Computed values

tetragonal CdHgS2 (P-4m2, #115) by PBEsol -> elastic constant C33 72.13 GPa, elastic constant C44 24.89 GPa, Poisson's ratio (Hill average) 0.375, longitudinal speed of sound in a polycrystal 3.654 km/s, transverse speed of sound in a polycrystal 1.634 km/s, elastic Debye temperature 187.3 K
hexagonal Zr2RuN (P63/mmc, #194) by r²SCAN -> elastic constant C33 389.3 GPa, elastic constant C44 58.22 GPa, Poisson's ratio (Hill average) 0.307, longitudinal speed of sound in a polycrystal 6.215 km/s, transverse speed of sound in a polycrystal 3.279 km/s, elastic Debye temperature 440.9 K
InAlO3 (R3m) by PBEsol -> elastic constant C33 322.9 GPa, elastic constant C44 104.8 GPa, Poisson's ratio (Hill average) 0.305, longitudinal speed of sound in a polycrystal 7.380 km/s, transverse speed of sound in a polycrystal 3.910 km/s, elastic Debye temperature 587.1 K
alpha-cesium hydrogen difluoride by PBEsol -> elastic constant C33 40.66 GPa, elastic constant C44 6.62 GPa, Poisson's ratio (Hill average) 0.331, longitudinal speed of sound in a polycrystal 2.882 km/s, transverse speed of sound in a polycrystal 1.450 km/s, elastic Debye temperature 184.9 K
TiTaVC3 (I4mm) by PBEsol -> elastic constant C33 665.3 GPa, elastic constant C44 186.2 GPa, Drude plasma energy (mean over directions) 5.520 eV, Drude plasma energy (in the basal plane) 5.430 eV, Drude plasma energy (along c) 5.695 eV, resistivity times mean free path, ρλ (mean over directions) 8.553 10⁻¹⁶ Ω m²
NbMoCo6 (P-6m2) by PBEsol -> elastic constant C33 534.3 GPa, elastic constant C44 127.1 GPa, Poisson's ratio (Hill average) 0.283, longitudinal speed of sound in a polycrystal 6.874 km/s, transverse speed of sound in a polycrystal 3.784 km/s, elastic Debye temperature 559.8 K
corundum-type gallium(III) oxide by PBEsol -> elastic constant C33 341.2 GPa, elastic constant C44 80.21 GPa, Poisson's ratio (Hill average) 0.310, longitudinal speed of sound in a polycrystal 7.348 km/s, transverse speed of sound in a polycrystal 3.853 km/s, elastic Debye temperature 600.8 K [experiment: Ga2O3 (C2/m): Debye temperature = 562 K (single crystal, from elastic constants measured by resonant ultrasound spectroscopy); Ga2O3 (β, C2/m): Poisson's ratio = 0.295 (Voigt average from measured single-crystal stiffnesses)]
hexagonal nickel monosulfide (NiS) (P63/mmc, #194), keeping the NiSe lattice by PBEsol -> elastic constant C33 159.3 GPa, elastic constant C44 -7.81 GPa
tetragonal ScB2C2 (P4/mbm, #127) by LDA -> elastic constant C33 267.1 GPa, elastic constant C44 70.48 GPa, Poisson's ratio (Hill average) 0.246, longitudinal speed of sound in a polycrystal 10.36 km/s, transverse speed of sound in a polycrystal 6.008 km/s, elastic Debye temperature 968.1 K
InBP2 (R3m) by PBEsol -> elastic constant C33 242.6 GPa, elastic constant C44 41.30 GPa, Poisson's ratio (Hill average) 0.287, Vickers hardness (empirical estimate) 6.447 GPa, longitudinal speed of sound in a polycrystal 5.730 km/s, transverse speed of sound in a polycrystal 3.129 km/s
chalcopyrite lithium indium telluride (I-42d, #122) by PBEsol -> elastic constant C33 38.34 GPa, elastic constant C44 14.91 GPa, Poisson's ratio (Hill average) 0.325, longitudinal speed of sound in a polycrystal 2.874 km/s, transverse speed of sound in a polycrystal 1.463 km/s, elastic Debye temperature 153.1 K
PbSb2O6-type calcium metaantimonate by PBEsol -> elastic constant C33 107.8 GPa, elastic constant C44 44.62 GPa, Poisson's ratio (Hill average) 0.282, longitudinal speed of sound in a polycrystal 5.819 km/s, transverse speed of sound in a polycrystal 3.203 km/s, elastic Debye temperature 447.2 K
rhombohedral ScGaN2 (R-3m, #166), ε_biax = -0.5% in the (0001) plane by PBEsol -> elastic constant C33 440.5 GPa, elastic constant C44 86.03 GPa, energy relative to the unstrained cell 0.885 meV/atom, mean in-plane stress, positive in tension -2.646 GPa, Poisson's ratio (Hill average) 0.291, longitudinal speed of sound in a polycrystal 8.024 km/s
trigonal TaSiC2 (P3m1, #156) by PBEsol -> elastic constant C33 412.3 GPa, elastic constant C44 53.71 GPa, Poisson's ratio (Hill average) 0.314, longitudinal speed of sound in a polycrystal 6.499 km/s, transverse speed of sound in a polycrystal 3.381 km/s, elastic Debye temperature 490.1 K
tetragonal barium peroxide (I4/mmm, #139) by PBEsol -> elastic constant C33 148.3 GPa, elastic constant C44 31.12 GPa, Poisson's ratio (Hill average) 0.285, longitudinal speed of sound in a polycrystal 4.773 km/s, transverse speed of sound in a polycrystal 2.618 km/s, elastic Debye temperature 344.7 K
InAl2As3 (P3m1) by PBEsol -> elastic constant C33 128.0 GPa, elastic constant C44 30.09 GPa, Poisson's ratio (Hill average) 0.278, Vickers hardness (empirical estimate) 5.189 GPa, longitudinal speed of sound in a polycrystal 5.027 km/s, transverse speed of sound in a polycrystal 2.786 km/s
tetragonal Cd2STe (P-4m2, #115), ε_biax = +1.5% in the (001) plane by PBEsol -> elastic constant C33 54.23 GPa, elastic constant C44 19.98 GPa, energy relative to the unstrained cell 1.727 meV/atom, mean in-plane stress, positive in tension 0.636 GPa, Poisson's ratio (Hill average) 0.358, longitudinal speed of sound in a polycrystal 3.540 km/s
HfRuPtSi2 (I-4m2) by PBEsol -> elastic constant C33 381.1 GPa, elastic constant C44 73.91 GPa, Drude plasma energy (mean over directions) 5.009 eV, Drude plasma energy (in the basal plane) 4.390 eV, Drude plasma energy (along c) 6.061 eV, resistivity times mean free path, ρλ (mean over directions) 13.09 10⁻¹⁶ Ω m²
rhombohedral NaP3 (R-3m, #166) by PBEsol -> elastic constant C33 19.99 GPa, elastic constant C44 1.09 GPa, Poisson's ratio (Hill average) 0.442, longitudinal speed of sound in a polycrystal 3.130 km/s, transverse speed of sound in a polycrystal 1.012 km/s, elastic Debye temperature 109.9 K
Nb2CAs MAX phase by PBEsol -> elastic constant C33 361.9 GPa, elastic constant C44 183.6 GPa, Poisson's ratio (Hill average) 0.252, longitudinal speed of sound in a polycrystal 7.040 km/s, transverse speed of sound in a polycrystal 4.052 km/s, elastic Debye temperature 555.5 K [experiment: Debye temperature = 520 K (211 MAX phase, calorimetric)]
tetragonal MoTi2N3 (I4/mmm, #139) by PBEsol -> elastic constant C33 674.9 GPa, elastic constant C44 97.05 GPa, Drude plasma energy (mean over directions) 7.386 eV, Drude plasma energy (in the basal plane) 8.062 eV, Drude plasma energy (along c) 5.803 eV, resistivity times mean free path, ρλ (mean over directions) 5.662 10⁻¹⁶ Ω m²
trigonal Pb2ZnSTe2 (P-3m1, #164) by PBEsol -> elastic constant C33 79.87 GPa, elastic constant C44 21.49 GPa, Poisson's ratio (Hill average) 0.354, longitudinal speed of sound in a polycrystal 3.173 km/s, transverse speed of sound in a polycrystal 1.508 km/s, elastic Debye temperature 168.4 K
hexagonal ReAl2 (P63/mmc, #194) by PBEsol -> elastic constant C33 209.1 GPa, elastic constant C44 164.4 GPa, Drude plasma energy (mean over directions) 3.644 eV, Drude plasma energy (in the basal plane) 4.107 eV, Drude plasma energy (along c) 2.471 eV, resistivity times mean free path, ρλ (mean over directions) 18.25 10⁻¹⁶ Ω m²
wurtzite zinc sulphide (P63mc, #186) by PBEsol -> elastic constant C33 150.5 GPa, elastic constant C44 28.49 GPa, Poisson's ratio (Hill average) 0.312, longitudinal speed of sound in a polycrystal 5.437 km/s, transverse speed of sound in a polycrystal 2.844 km/s, elastic Debye temperature 353.5 K [experiment: C33 = 138 GPa (single crystal, ultrasonic), C44 = 28.6 GPa, Poisson's ratio = 0.31 (single crystal); ZnS (F-43m): transverse speed of sound = 2.78 km/s (from the shear modulus and density); ZnS (phase not stated): Debye temperature = 315 K (calorimetric, limit T to 0 K); ZnS (sphalerite, F-43m): longitudinal speed of sound = 5.31 km/s]